evGW0@r²SCAN run on ordered Al0.75Ga0.25N (P63mc) finished: computed bandgap = 5.47 eV [experiment: Al0.75Ga0.25N (alloy, P63mc): band gap = 5.2 eV (film, doped, 295 K, photoluminescence)]
HSE06 run on ScPd2 (Fddd) finished: computed bandgap = 0.00 eV
HSEsol run on ordered BeS0.2Te0.8 (R3m), +2% biaxial strain in the (10-10) plane finished: computed bandgap = 2.15 eV
DD-RSH-CAM run on ilmenite-type ZnGeO3 (R-3) finished: computed bandgap = 6.05 eV
HSE06 run on rhombohedral BaBiO3, +1.5% biaxial strain in the (11-20) plane (remark: doubtful: the cells may differ in a second way, such as a distortion that only some of them made, so their differences needn't come from the stated change) finished: computed bandgap = 0.96 eV
vdW-DF2 run on Cd2Sn3O8 (C2/m) finished: computed bandgap = 0.57 eV
HSE06 run on ZnTaVO6 (P1) finished: computed bandgap = 4.32 eV
M05-2X run on AgNbO3 (P4mm) finished: computed bandgap = 6.16 eV [experiment: AgNbO3 (phase not stated): band gap = 2.86 eV]
HISS run on Pb3MgS3Se (R3m) finished: computed bandgap = 0.88 eV
HSE06 run on InAsS (P21/m), +0.8% uniaxial strain along [100] finished: computed bandgap = 0.00 eV
HSE06 run on HfSi2 (P6222) finished: computed bandgap = 0.00 eV [experiment: HfSi2 (Cmcm): band gap = 0 eV (metallic, no gap)]
PBEsol run on MgCuAl (Cmcm) finished: computed bandgap = 0.00 eV
LDA run on Mg2In (Immm) finished: computed bandgap = 0.00 eV [experiment: Mg2In (P-62m): band gap = 0 eV (a metal, no gap)]
r²SCAN run on Mg2Zn3CdS2Se4 (P1), -1.5% biaxial strain in the (100) plane finished: computed bandgap = 2.40 eV
vdW-DF3-opt1 run on AgRhF4 (Cmmm) finished: computed bandgap = 0.60 eV
LDA run on Ba2AlTaO6 (Fm-3m), at 5 GPa finished: computed bandgap = 3.66 eV
HSE03 run on Hf2InC (R3m) finished: computed bandgap = 0.00 eV [experiment: Hf2InC (211 MAX phase, P63/mmc): band gap = 0 eV (a metal, no gap)]
HSE06+D3 run on 3R-MoS2 finished: computed bandgap = 1.58 eV
PBEsol run on ordered TaAs0.25P1.75 (P1) finished: computed bandgap = 0.00 eV
LDA run on ordered Cd0.2Mg0.8S0.4Se0.6 (R3m) finished: computed bandgap = 1.85 eV
HSE06 run on CoNiCuAl3 (P3m1), -0.8% biaxial strain in the (11-20) plane finished: computed bandgap = 0.00 eV
HISS run on Re3N (P-6m2) finished: computed bandgap = 0.00 eV
HSE06 run on Au6In (P4/mmm) finished: computed bandgap = 0.00 eV
PBEsol run on FeNiCu2 (I-4m2) finished: computed bandgap = 0.00 eV